First-principles data

| formula | space group | case | experimental value | theory | result |
|---|---|---|---|---|---|
| claudetite (As₂O₃) | P2₁/c, No. 14 | - | volume 15.41 Å³/atom (diffraction) | DFT (LDA) | volume per atom 14.3 Å³/atom |
| KBH₄ | P4₂/nmc, No. 137 | - | KBH4 (Fm-3m): formation enthalpy -227.4 kJ/mol (298 K) | DFT-PBEsol | formation energy from the elements -0.40 eV/atom |
| L12 Pt₃Lu | Pm3̄m, No. 221 | - | - | HSEsol | net magnetic moment μ 0.07 μ_B/atom |
| NaSb | P21/c | on the r2SCAN+rVV10 structure | band gap 0.8 eV (monoclinic, approximate) | an optimally tuned hybrid with spin-orbit coupling | calculated energy gap 0.95 eV |